| Compound | Symmetry | System | Functional | Remark | Result | lab value |
|---|---|---|---|---|---|---|
| SnSi2O6 | C2, #5 | -1.5% biaxial strain in the (001) plane | HSE06@PBE | - | calculated min. direct gap 5.442 eV | - |
| PbCdSe2 | P3m1, #156 | - | DFT (PBEsol) | without LO-TO splitting | top zone-centre optical mode 180 cm⁻¹ | - |
| SnCdO2 | P4mm, #99 | - | optB88-vdW | - | orientationally averaged effective hole mass (harmonic average) 0.799 m₀ | - |
| KPS3 | C2/m, #12 | - | DFT (PBE) | - | average K-site bond length (4 nearest neighbors) 3.374 Å | - |
| AgInAsCl | I212121 | +2% biaxial strain in the (001) plane | HSE06@PBE | - | calculated min. direct gap 1.182 eV | - |
| spinel CdY2S4 | Fd-3m, #227 | - | DFT (PBEsol) | - | average electron effective mass 0.22 m₀ | - |
| Cu2SnGeO6 | R3, #146 | - | DFT (PBE) | - | ΔHf -1.07 eV atom⁻¹ | - |
| PbZn3Se2Te2 | Cm | +2.4% biaxial strain in the (010) plane | LAK | - | calculated min. direct gap 1.675 eV | - |
| Rb2TaNbO6 | Fm-3m, #225 | - | r2SCAN meta-GGA | - | crystal density 6.809 g/cm3; mean nearest-neighbour distance 2.187 Å; length of lattice vector a 8.080 Å; average Rb-site bond length (12 nearest neighbors) 2.857 Å | - |
| PtPdAu2 | P2/m, #10 | - | EAM (force field) | - | GH 37.25 GPa; polycrystalline Young's modulus (Hill) 104.9 GPa; VRH Poisson's ratio 0.408; isotropic aggregate VP 3.632 km s⁻¹; vt (polycrystal) 1.429 km s⁻¹; ΘD (elastic) 192.0 K | - |
| alpha-Ti | - | +0.5% biaxial strain in the (0001) plane | DFT (PBE) | - | lowest optical phonon frequency at Γ (imaginary shown as negative) 134.5 cm⁻¹ | - |
| ordered W0.5Mo0.5S2 | - | free-standing 2D crystal, +1.5% uniaxial strain along a shortest lattice vector, other dimensions held | DFT (PBEsol) | - | calculated band gap 1.74 eV | - |
| fluorite-type CoSi2 | Fm-3m | +2.4% biaxial strain in the (001) plane, other dimensions held | GFN1-xTB (tight binding) | - | lowest optical phonon frequency at Γ (imaginary shown as negative) 250.6 cm⁻¹ | - |
| YAl3O6 | R3, #146 | - | MACE-MPA-0 (machine-learned potential) | - | elastic stiffness coefficient c44 88.57 GPa; VRH Poisson's ratio 0.276; isotropic aggregate VP 8.384 km s⁻¹; vt (polycrystal) 4.663 km s⁻¹; ΘD (elastic) 720.1 K | - |
| t-Te | - | - | PET-OMat-S+D3(BJ) (machine-learned potential) | without LO-TO splitting | top zone-centre optical mode 134 cm⁻¹ | highest zone-centre phonon 142 cm⁻¹ (crystalline tellurium, Raman scattering) |
| vacancy-ordered double perovskite Rb2SnBr6 | - | -0.5% biaxial strain in the (110) plane | DFT (PBE) | without LO-TO splitting | top zone-centre optical mode 200 cm⁻¹ | - |
| L21 Co2CrSi | - | - | DFT (PBE) | - | volume per atom 11.2 A^3/atom | - |
| In2AlP2Sb | I-4m2, #119 | - | r2SCAN meta-GGA | - | lowest optical phonon frequency at Γ (imaginary shown as negative) 48.28 cm⁻¹ | - |
| CrGaF5 | Immm | +1.5% biaxial strain in the (010) plane | SevenNet-0 (machine-learned potential) | - | volume per atom 13.8 A^3/atom | - |
| HfTi3O8 | P2/m | -1% biaxial strain in the (001) plane | GFN1-xTB (tight binding) | - | orientationally averaged effective hole mass (harmonic average) 0.817 m₀; E(ε) − E(0) 1.432 meV atom⁻¹; mean in-plane stress (negative in compression) -2.316 GPa | - |
| Au2ZnO4 | I4_1/amd, #141 | - | DFT (PBEsol) | without LO-TO splitting | top zone-centre optical mode 700 cm⁻¹ | - |
| GeBi3SbTe7 | P3m1, #156 | +1.2% uniaxial strain along [11-20] | DFT-LDA | doubtful: the gap is so narrow that the bands may be inverted | average electron effective mass 0.10 m₀ | - |
| IrPtCu2Al8 | C222 | - | MACE-MPA-0 (machine-learned potential) | - | lowest optical phonon frequency at Γ (imaginary shown as negative) 65.97 cm⁻¹ | - |
| BVO4 | Cmmm, #65 | - | PBEsol+U | doubtful: the gap is so narrow that the bands may be inverted | orientationally averaged effective hole mass (harmonic average) 2.790 m₀ | - |
| ferroelectric LiNbO3 | R3c, #161 | +6.75% shear strain between [1-100] and [0001] | DFT (PBE) | - | average electron effective mass 1.10 m₀ | - |
| ordered Mg0.5Hg0.5I2 | P-4m2, #115 | +1.5% biaxial strain in the (001) plane | RPBE+D3 | without LO-TO splitting | top zone-centre optical mode 288 cm⁻¹ | - |
| CdZn3Te4 | Cm | -1.5% biaxial strain in the (001) plane | DFT (PBEsol) | - | length of lattice vector a 14.26 Å; lattice parameter b 4.293 Å; c 7.666 Å; crystal density 5.867 g/cm3; mean nearest-neighbour distance 2.631 Å; minimum distance from Cd to its nearest neighbors 2.765 Å | - |
| Na2H2SbCl | Pm, #6 | - | DFT (PBE) | - | ΔHf -0.50 eV atom⁻¹ | - |
| CuAl | Pm-3m | - | DFT (PBE) | - | electronic DOS in a window of about ±0.2 eV centered on the Fermi energy 0.354 states/eV per atom; average Fermi velocity 8.227 10⁵ m/s | - |
| PbFCl-type LaOCl | - | - | DFT (PBE) | - | lowest optical phonon frequency at Γ (imaginary shown as negative) 100.6 cm⁻¹; average ε∞ 4.296; zero-frequency electronic refractive index (directional average) 2.073; double refraction (ne − no) -0.062 | - |
| ScBi2FeO6 | R3, #146 | -0.75% uniaxial strain along [0001] | PET-OMat-S (machine-learned potential) | not the ground state; without LO-TO splitting | top zone-centre optical mode 634 cm⁻¹ | - |
| ZnTe | F-43m | +3% uniaxial strain along [110] | DFT (PBE) | - | lowest optical phonon frequency at Γ (imaginary shown as negative) 160.2 cm⁻¹ | - |